Calculated properties

r²SCAN gives Ti3Cu4 (I4/mmm) an atomic volume of 13.7 Å³/atom. When it is measured, the volume is 13.86 Å³/atom (diffraction). r2SCAN+rVV10 predicts that Co1 O6 W1 Y2 (R$\bar{3}$, no. 148) (spins ferromagnetic) has an atomic volume of 11.5 Å³/atom.